First-principles data

We ran PET-OMat-S (machine-learned potential) on HfMo in #221 and found that its average volume per atom is 18 A^3/atom.
When L12 AgPt$_{3}$ (-3% uniaxial strain along [001]) is calculated with PET-OMat-S (machine-learned potential), the strain energy per atom is 3.950 meV/atom and the uniaxial stress (tension positive) is -2.549 GPa.
We ran PBEsol on weberite-type Y$_{3}$TaO$_{7}$ in #20 (-1.5% biaxial strain in the (001) plane) (remark: doubtful) and found that its electron band mass is 1.10 m_e.
We ran PBEsol on Sr$_{2}$PbSnO$_{6}$ in #87 and found that its computed electronic band gap is 1.0 eV.
When hexagonal Ni$_{2}$In in #194 (at 4 GPa) is calculated with r2SCAN, the lattice parameter along the a axis is 4.237 Å, the unit cell dimension c is 5.142 Å, the calculated density is 9.648 g/cm³, the average nearest-neighbour interatomic distance is 2.488 Å, the d$_{min}$(Ni–first shell) is 2.446 Å and the longest Ni bond length in the first coordination shell is 2.763 Å. Experiment gives Ni2In (β, B8, P63/mmc) at ambient pressure a = 4.19, c = 5.15 Å.
We ran TASK on Mg$_{3}$SbH$_{3}$ in #221 and found that its computed electronic band gap is 3.6 eV.
When an ultrathin sheet of TaWMoS$_{6}$ (-1.2% biaxial strain in its plane) is calculated with PBEsol (remark: without LO-TO splitting), the highest Γ-point phonon frequency is 434 cm-1.
We ran HSEsol on AgH in P63mc and found that its computed electronic band gap is 1.6 eV.
We ran PET-OMat-S (machine-learned potential) on Mo$_{2}$ZrTiN$_{4}$ in #25 and found that its average volume per atom is 10 A^3/atom.
When PbZn$_{2}$ in #194 is calculated with optB86b-vdW, the average volume per atom is 20 A^3/atom.
We ran LAK on bcc W and found that its average volume per atom is 16 A^3/atom. In experiments on it, the volume is 15.85 Å³/atom (298 K, diffraction).
We ran PBEsol on MgSnPbBr6 in P312 and found that its average volume per atom is 31 A^3/atom.